Calculations on MnTe5 (space group P2/m) with AM05 yield a density of states within about 0.4 eV of the Fermi level of 0.429 states/eV per atom and a largest spin moment on one atom of 3.664 μB.
With r²SCAN, we obtain for Ba2 Cu1 F1 O2 (space group R-3m) a density of 5.008 g/cm³, a mean distance to the nearest neighbour of 2.238 Å, a lattice constant a of 4.218 Å, a lattice constant c of 25.12 Å and a mean distance from the Cu site to its 2 nearest neighbours of 1.798 Å.
With GGA-PBEsol, we obtain for Cu1 Ni1 Sb2 (space group P-3m1) an elastic constant C13 of 71.02 GPa, an elastic constant C33 of 174.8 GPa, an elastic constant C44 of 49.32 GPa, a Poisson's ratio (Hill average) of 0.321, a longitudinal speed of sound in a polycrystal of 4.447 km/s and a transverse speed of sound in a polycrystal of 2.281 km/s.
Calculations on Cl2 Hf1 Se2 (space group P-1) with DFT-LDA yield a formation energy of -1.5 eV per atom.
With HSEsol, we obtain for Be2 Cd1 S4 Zn1 (space group Pc) a theoretical band gap of 4.1 eV.
Calculations on O2 Sn1 Zn1 (space group I4mm) with r²SCAN yield a static dielectric constant of 10.
Calculations on Ba2Ca2As2O (space group I4/mmm) with r²SCAN yield a formation energy of -2.0 eV per atom.
Calculations on Pd5CdP (space group P4/mmm) with r²SCAN yield a phonon-limited resistivity at 300 K of 10 μΩ cm.
Calculations on tetragonal SrCuO2 (under biaxial strain of -0.8% in the (001) plane) with PET-OMAD-S (machine-learned potential) (remark: without LO-TO splitting) yield a highest zone-center phonon of 539 cm⁻¹. In experiments on unstrained SrCuO2 (Cmcm), the highest zone-centre phonon is 580 cm⁻¹ (single crystal, polarized far-infrared reflectivity fit).
Calculations on Al2 Pd1 V1 (space group P4/mmm) with RPA@r2SCAN yield a formation energy of -0.5 eV per atom.
Calculations on RuO4 (ruthenium tetraoxide) (space group I-42m) (at 6 GPa) with rVV10 yield a volume of 12 Å³ per atom.
Calculations on Bi2S2Se (space group R-3m) with PET-MAD-S 1.6+D3(BJ) (machine-learned potential) yield a shear modulus (Hill average) of 19.00 GPa, a Young's modulus (Hill average) of 48.45 GPa, an elastic constant C11 of 77.23 GPa, an elastic constant C12 of 24.19 GPa, an elastic constant C13 of 22.56 GPa and an elastic constant C33 of 42.86 GPa.